Simulation summary

crystal & space group & case & observed & method & remark & result \\
\hline
fcc argon & - & at 1.5 GPa & Ar (solid, Fm-3m) at ambient pressure: electron mass = 0.45 m_e (from Wannier series of CH3I impurity, impurity exciton spectra) & vdW-DF3-opt1 & - & average electron effective mass 0.49 m_0 \\
trigonal Al$_{4}$CoCu$_{3}$ & P3m1, no. 156 & - & - & EAM (force field) & doubtful: it relaxed to a cell whose proportions differ from the given one's by over 8%; without LO-TO splitting & ω$_{max}$(Γ) 296 1/cm \\
tetragonal CoHfScZn & P4mm, no. 99 & ISPIN = 1 & - & DFT (PBEsol) & - & calculated E$_{g}$ 0.00 eV \\
hexagonal CrMoPt$_{6}$ & P$\bar{6}$m2, no. 187 & - & - & DFT (PBEsol) & - & θ$_{D}$ from the mean sound velocity 305.0 K \\
rhombohedral MgS$_{2}$Sc & R$\bar{3}$m, no. 166 & - & - & r2SCAN meta-GGA & - & stiffness matrix element C13 55.22 GPa; stiffness matrix element C33 160.5 GPa; stiffness matrix element C44 66.31 GPa; ν$_{H}$ 0.230; polycrystalline longitudinal sound velocity 7.348 km/s; polycrystalline transverse sound velocity 4.350 km/s \\
tetragonal magnesium hexafluorozirconate (MgZrF$_{6}$) & P4/mmm, no. 123 & P4/mmm chemical order, 67% hetero-pairs & - & HSE06 hybrid DFT & - & average volume per atom 16.3 A^3/atom \\
C6H12S2 & P-1 & - & - & HSE06+D3 & - & calculated direct gap E$_{g}$,dir 3.438 eV \\
trigonal Cl$_{6}$CrInSn & P3, no. 143 & - & - & rVV10 & doubtful & hole effective mass m$_{h}$* harmonically averaged over directions 2.619 m_0 \\
hexagonal zinc cyanamide (ZnCN$_{2}$) & P6$_{3}$/mmc, no. 194 & - & ZnCN2 (I-42d): band gap = 4.32 eV (indirect gap) & evGW0@r2SCAN & - & calculated E$_{g}$ 3.91 eV \\
orthorhombic Ag$_{2}$PbS$_{4}$Sn & I222, no. 23 & starting from the I222 structure, form 1 & - & PET-MAD-S 1.6 (machine-learned potential) & - & average volume per atom 23.8 A^3/atom \\
rhombohedral Al$_{6}$AsN$_{5}$ & R3, no. 146 & ε$_{biax}$ = +1% in the (0001) plane & - & HSE06 hybrid DFT & - & calculated E$_{g}$ 3.11 eV \\
InBiSb2S3Te3 & Pm & - & - & HSE06+BSE & - & median energy of optical transitions 2.409 eV \\